r²SCAN+rVV10 predicts that a (110) slab of NO2F (space group Cc) has a surface energy of 0.14 J/m².
PBEsol gives a (101) slab of ScMoBC (space group Cmcm) a surface energy of 1.99 J/m².
Boltzmann equation in the hybrid HSE06, with Rb's mass set to 223 gives Rb2Si4O9 (space group P-1) (temperature: 300, mass of: Rb, mass: 223.0) a κC/(κP + κC) at room temperature (phonon BTE, HSE06, mass substitution on one element) of 31.19 %, a Γ_4ph/Γ_total of heat-carrying modes (300 K, BTE, HSE06, modified mass for one element) of 24.7 %, a Λ50% of κL accumulation (300 K, BTE, HSE06, one element's mass changed) of 2.0 nm, an a-axis lattice thermal conductivity at room temperature (BTE, HSE06, atomic mass of one element modified) of 2.14 W/(m K), a κL along b at room temperature (BTE, HSE06, one element's mass modified) of 0.63 W/(m K) and a c-axis lattice thermal conductivity κl at room temperature from Boltzmann transport with the HSE06 hybrid functional and a modified mass for one element of 0.92 W/(m K).
r2SCAN gives BaLaGaO4 (space group P212121) a calculated density of 6.33 g cm⁻³, a decomposition energy ΔEd (compound minus competing phases) of -19 meV/atom and a cohesive energy per atom of 5.87 eV/atom.
r²SCAN+rVV10, harmonic gives CdTeSe (space group P213) (element: Te) a square root of the one-axis MSD of tellurium atoms at 298 K from vdW-corrected r²SCAN of 0.111 Å.
PBEsol predicts that distorted rutile MoO2 has a G of 128 GPa and an E of 334 GPa.
Meep, on r²SCAN with the gap of HSE06 gives YMg3N3 (space group P63/mmc) a WGP extinction ratio at 193 nm of 37.0 dB and a wire-grid polarizer transmittance at 193 nm of 24 %.
r²SCAN+rVV10 predicts that Ba4PtP2 (space group I-42d) has a formation enthalpy of -1.15 eV/atom.
r²SCANh gives ScP (space group F-43m) a formation enthalpy of -1.19 eV/atom. Measurements on ScP (Fm-3m) find a formation enthalpy of -343 kJ/mol (298 K, Knudsen effusion at 1767-2209 K).
r2SCAN gives RuInGa2 (space group P21/c) (temperature: 300, carriers: holes, doping: 19) an AMSET-calculated p-type mobility at room temperature along the axis with the second-highest mobility of 192 cm²/(V s), a polar optical phonon (POP) fraction of intrinsic hole scattering at room temperature of 97 %, a hole POP scattering rate at room temperature (undoped crystal) of 18.8 per ps, a hole mobility at p = 10¹⁹ cm⁻³ and 300 K (AMSET) of 159 cm²/(V s), an AMSET-predicted p-type electrical conductivity at a carrier density of 10¹⁹ cm⁻³ and T = 300 K of 254 S/cm and a maximum p-type power factor along the best axis at room temperature from AMSET of 35.1 μW/(cm K²).
HSE06 gives 2H-MoSe2 (wavelength: 1550) a refractive index n at 1550 nm from the HSE06 band structure of 3.54 and a Δn at 1550 nm (HSE06 bands) of 0.825.
r2SCAN gives a (001) slab of Ni2Be2P (space group I4mm) (non-spin-polarized) a surface energy of 0.99 J/m².
r2SCAN gives ordered Sn0.75Ge0.25S (space group R3) (gap: HSE06, wavelength: 1000, thickness: 500) a calculated Kane energy parameter of the lowest vertical band-to-band transition of 0.04 eV.
r²SCAN+rVV10 gives K2SnCl2F2 (space group Pnma) a G of 10 GPa and an E of 27 GPa.
r²SCAN+rVV10 predicts that Hf3Bi (space group I-4) has a formation enthalpy of -0.17 eV/atom.
r²SCAN+rVV10 predicts that Li2Ge2S5 (space group Imm2) has a net magnetization of 0.00 μB/atom.